1. 9R-barium metasilicate, -0.75% biaxial strain in the (0001) plane: SCAN directionally averaged hole effective mass (harmonic mean) 1.967 mₑ
2. Pd$_2$Pb$_3$ (P6$_3$/mmc): PBEsol (remark: without LO-TO splitting) highest Γ-point phonon frequency 162 cm⁻¹
3. C$_{14}$H$_{12}$O$_8$S$_4$ (P$\bar{1}$), +2% biaxial strain in the (001) plane: HSE06+D3 unit cell dimension a 6.978 angstrom, lattice parameter b 8.124 angstrom, c lattice constant 8.368 angstrom, D$_{calc}$ 1.617 g/cc, average nearest-neighbour interatomic distance 1.247 angstrom, minimum first-shell distance around C 1.087 angstrom; vs observed: C14H12O8S4 (P-1): a = 6.867, b = 7.878, c = 8.434 Å (single crystal, 100 K, single-crystal X-ray diffraction, on the paper's own axes)
4. C$_{12}$H$_{14}$N$_4$O$_6$Zn (P$\bar{1}$): HSE06+D3(BJ) (remark: doubtful) directionally averaged hole effective mass (harmonic mean) 3.332 mₑ